| crystal | space group | system | functional | calculated energy gap [eV] | experiment |
|---|---|---|---|---|---|
| Janus SnSSe | P3m1 | +3% uniaxial strain along [11-20] | HSE06+D3(BJ) | 1.46 | SnSSe (alloy, P-3m1): band gap 1.59 eV (nanostructure, diffuse reflectance) |
| Al₆P₅As | C222 | - | PBEsol | 1.33 | - |
| CsAcSeTe | R3m | -0.8% uniaxial strain along [0001] | TASK | 3.48 | - |
| Fr₂NaGaF₆ | Fm3̄m | - | LDA | 5.31 | - |
| ordered Mg₀.₅Zn₀.₅Se | P3m1 | -3% uniaxial strain along [0001] | HSE06 | 2.66 | - |
| La₄Sc | R3̄m | at 1 GPa | HSE06 | 0.00 | - |
| GaPS₂TeSe | P1 | - | HSE06 | 2.10 | - |
| Nb₂TiAu₂ | I4/mmm | - | optB88-vdW | 0.00 | - |
| Lu₂BiSbO₈ | C2 | - | r²SCAN+D3(BJ)-ATM | 1.51 | - |
| Zn₂C | P6₃/mmc | on the lattice of Al2C | HISS | 0.00 | - |
| BaNi₂P₂ | I4/mmm | +3.6% biaxial strain in the (001) plane | PBEsol+SOC | 0.00 | unstrained BaNi2P2 (122 type, I4/mmm): band gap 0 eV (a metal, no gap) |
| CdN₆ | C2 | +1.2% uniaxial strain along [100] | DD-r²SCANH | 4.85 | - |